First-principles data

tetragonal Sn4Se5 [I4/m, no. 87] was studied in MACE-MPA-0 (machine-learned potential), where its average volume per atom equals 27.9 A^3/atom.

orthorhombic Ba2ZnSn [Imm2, no. 44] was studied in LDA, where its calculated energy gap equals 0.00 eV.

monoclinic C3F3BrN2S3 [P2_1/m, no. 11] was studied in rVV10, where its lowest optical phonon frequency at Γ (imaginary shown as negative) equals 27.19 cm-1.

Within TM, orthorhombic V5Ir [Cmmm, no. 65] (+3% biaxial strain in (100), no Poisson relaxation) is found to have a near-Fermi-level density of states (DOS, window half-width ≈ 0.2 eV) of 0.898 states/eV per atom.

Within r²SCAN+D3(BJ), monoclinic tin tetrafluoride (SnF4) [C2/c, no. 15] is found to have a volumetric mass density of 5.634 g cm⁻³, a mean NN distance of 2.080 angstrom, an a-axis length of 9.829 angstrom, a lattice constant b of 4.881 angstrom, a cell length c of 4.874 angstrom and a β (conventional cell) of 101.0 °. Experiment gives SnF4 (tetragonal, I4/mmm) a density of 4.78 g/cm³ (298 K).

BaSrZr2O6 [Imm2] was studied in GGA-PBEsol, where its average volume per atom equals 14.2 A^3/atom.

Within HSE, tetragonal Ba2ZrS2Te2 [I4/mmm, no. 139] (uniaxial [001] strain of +1.5%) is found to have an average lateral strain of -0.178 %.

Within WC, cubic NbCd3 [Pm-3m, no. 221] is found to have a bulk modulus B_0 of 112 GPa.

Within MN15-L, trigonal HfPtS3Te [P3m1, no. 156] (uniaxial [0001] strain of +4.5%) (remark: doubtful) is found to have a direction-averaged hole mass m_h (harmonic mean) of 2.279 m0.

orthorhombic C2H2N2S [Pnma, no. 62] (under 4 GPa) was studied in HSE06+D3(BJ) (remark: without LO-TO splitting), where its highest Γ-point phonon frequency equals 3539 cm-1.

tetragonal SrAu2Sn2 [P4/nmm, no. 129] (with the lattice vectors of SrAu2Zn2) was studied in LDA (remark: doubtful: it relaxed to a cell whose proportions differ from the given one's by over 8%), where its near-Fermi-level density of states (DOS, window half-width ≈ 0.2 eV) equals 0.361 states/eV per atom.

tetragonal Zr5Se4 [I4/m, no. 87] (uniaxial [110] strain of +1%) was studied in r²SCAN, where its average volume per atom equals 22.3 A^3/atom.

Within GGA-PBEsol, pyrite-type platinum diphosphide [Pa-3, no. 205] is found to have a bulk modulus B_0 of 197 GPa.

Within GGA-PBEsol, hexagonal Ni3Co [P6_3/mmc, no. 194] (ε_biax = +2.4% in the (0001) plane) is found to have a near-Fermi-level density of states (DOS, window half-width ≈ 0.2 eV) of 1.608 states/eV per atom, a spin polarization ratio near the Fermi energy of -80.20 %, a max. atomic spin moment m_s of 1.761 μ_B, a ΔE vs. the undeformed cell of 15.47 meV atom⁻¹ and an average in-plane stress (tensile positive) of 9.084 GPa. In experiments on unstrained Ni3Co (alloy, Fm-3m), the ordered moment is 1.9 μB (for Co, neutron diffuse scattering).

magnesium metasilicate post-perovskite (uniaxial ε_[100] = +2.4%, ε_⊥ = 0) was studied in r²SCAN, where its electron band mass equals 0.38 m0.

TiVO4 [Pmc21] (-0.75% biaxial strain in the (001) plane) was studied in HSE03, where its max. atomic spin moment m_s equals 1.030 μ_B.

Al2GaS3 [C2/m] was studied in MGGAC, where its calculated energy gap equals 2.54 eV.

Within LAK, InAlTe2 [Cm] (remark: doubtful: it includes the strain energy of another functional's geometry) is found to have an E_form of -0.42 eV/atom.

rhombohedral PtFe [R-3m, no. 166] was studied in PBEsol+DMFT, where its largest persistent d-electron local moment in the paramagnet equals 2.664 μ_B and its maximum short-time (τ = 0) d-shell moment equals 2.855 μ_B.

Within LDA, trigonal Ru3PtNi2 [P3m1, no. 156] (remark: doubtful) is found to have a magnetocrystalline anisotropy energy (MAE, easy axis positive) of 0.046 meV atom⁻¹ and a uniaxial magnetocrystalline anisotropy constant K_u (positive for easy axis) of 0.584 MJ/m³.

tetragonal SnCdSe2 [P4/mmm, no. 123] was studied in r²SCAN, where its near-Fermi-level density of states (DOS, window half-width ≈ 0.2 eV) equals 0.171 states/eV per atom and its mean Fermi velocity ⟨v_F⟩ equals 7.400 10⁵ m/s.

Within HSE, tetragonal MnZn4Cd2 [I4/mmm, no. 139] (remark: not the ground state) is found to have a lowest optical phonon frequency at Γ (imaginary shown as negative) of 37.31 cm-1.

monoclinic C6Cl2N2S4 [P2_1/c, no. 14] (ε_biax = +1.2% in the (001) plane) was studied in PET-OMat-S+D3(BJ) (machine-learned potential) (remark: doubtful: it relaxed to a cell whose proportions differ from the given one's by over 8%), where its ΔE vs. the undeformed cell equals 0.322 meV atom⁻¹ and its average in-plane stress (tensile positive) equals 0.249 GPa.

hexagonal SrNiS3 [P6_3/mmc, no. 194] was studied in MS2, where its calculated energy gap equals 0.00 eV.